DFT results

SnC2O6 (space group C2) / HSE06+D3(BJ)-ATM / calculated energy gap 4.64 eV
Pb2SnSe3 (space group I4/mmm) / DFT-PBEsol / V/N 27.7 Å^3/atom
AgHgS (space group Cmcm) / DFT-PBEsol / V/N 24.9 Å^3/atom
Mn2CO (space group P-6m2) / DFT-PBE / magnetic moment 1.51 μB per atom
copper indium oxide (space group R3m) / SevenNet-l3i5 (machine-learned potential) / formation enthalpy -0.88 eV/atom
Fe9CoPd2 (space group P4/mmm) / DFT-PBEsol / average DOS within approximately ±0.4 eV of the Fermi level 0.863 states/eV per atom / DOS spin polarization near E_F -42.57 % / highest spin moment of any atom 2.806 μB
CaZn2Si2 (space group Imm2) / DFT-PBEsol / V/N 17.6 Å^3/atom
NaCl-type strontium selenide, 2 GPa / DFT-r2SCAN / V/N 29.7 Å^3/atom [measured: SrSe (Fm-3m) at ambient pressure: volume = 30.23 Å³/atom (diffraction)]
Ni2P2S3Se3 (space group R3) / r²SCAN+rVV10 / magnetic moment 0.00 μB per atom
platinum diselenide, 2D sheet / DFT-HSE06 / IP 6.22 eV
CrTiNbN3 (space group P3m1), -1% (0001) biaxial strain / DFT-PBE / DOS spin polarization near E_F -5.74 % / highest spin moment of any atom 2.349 μB / average in-plane stress (σ_xx + σ_yy)/2 (tensile > 0) -4.883 GPa
rock-salt scandium mononitride (space group Fm-3m), -2% (001) biaxial strain / DFT-PBE / average DOS within approximately ±0.2 eV of the Fermi level 0.027 states/eV per atom / E_strain 13.54 meV per atom / average in-plane stress (σ_xx + σ_yy)/2 (tensile > 0) -9.908 GPa
Pb2BiTaO6 (space group I4/m) / DFT-PBE / formation enthalpy -1.72 eV/atom
RbAgCuBr4 (space group P4_2/mmc), +1% (100) biaxial strain / PET-OMat-S (machine-learned potential) / V/N 37.5 Å^3/atom
Ca3Os2MnO9 (space group Cmcm) / PBE+U / V/N 12.6 Å^3/atom
In2GaAlO6 (space group P-6m2), 4 GPa / DFT-PBEsol / directionally averaged hole effective mass (harmonic mean) 1.780 m_e